Calculated properties

At the MS-B86bl level, orthorhombic CoRh in Pnma shows a formation energy of 0.0 eV per atom.
According to PBEsol+DMFT, tetragonal Co$_4$Cu$_5$ in I4/mmm has a largest lasting moment of a d shell in the paramagnet of 0.914 μB, a largest instantaneous moment of a d shell of 1.612 μB and a mass enhancement of the quasiparticles of 2.500.
At the PBEsol level, hexagonal NbAu$_2$ in P6/mmm shows a volume of 17 Å³ per atom. Experimentally, NbAu2 (P6/mmm) has a volume of 16.89 Å³/atom (diffraction).
At the GFN1-xTB (tight binding) level, hexagonal diamond silicon (remark: doubtful) shows an electron effective mass of 0.34 electron masses. When Si (phase not stated) is measured, the electron mass is 0.19 m_e (light electrons (smaller of two masses)).
At the HLE17 level, ZrP2O6H2 in P-3m1 (-1.6% biaxial strain in the (0001) plane) shows a calculated smallest direct gap of 4.821 eV.
According to GW (G₀W₀@r2SCAN), rhombohedral ordered Na$_{0.8}$K$_{0.2}$I in R-3m (in the unit cell of Na$_4$AgI$_5$) has a calculated smallest direct gap of 6.103 eV.
According to rVV10, cubic BaCaRuGaO$_6$ in F-43m (remark: not the ground state) has a magnetic moment of 0.3 μB per atom.
At the PET-OMat-S (machine-learned potential) level, orthorhombic FeIr$_2$Co in Pmmn shows a lowest optical phonon at the zone centre (negative if imaginary) of 112.3 cm⁻¹.